Calculated properties

When SnF4 (I4/mmm) is measured, a = 4.048, c = 7.93 Å (SnF4 type). tetragonal SnF<sub>4</sub> (I4/mmm) was studied in LAK, where its a-axis length equals 4.092 Å and its c equals 7.679 Å.
When Sb2O3 (Fd-3m) is measured, a = 11.152 Å (senarmontite, cubic, 299 K). Sb2O3 (Fd-3m) was studied in AM05, where its a-axis length equals 11.301 Å.
In the lab, ThC2 (C2/c) shows a = 6.691, b = 4.231, c = 6.744 Å (monoclinic C2/c, powder, on the paper's own axes). alpha-ThC<sub>2</sub> (C2/c) was studied in GGA-PBE, where its a-axis length equals 6.736 Å, its unit cell dimension b equals 4.264 Å, its c equals 6.722 Å and its crystallographic angle β equals 103.58 °.
In the lab, ZnCO3 (R-3c) shows a = 4.653 Å (smithsonite). Within r2SCAN+D3, smithsonite (ZnCO<sub>3</sub>) (R-3c) is found to have an a-axis length of 4.644 Å and a c of 14.881 Å.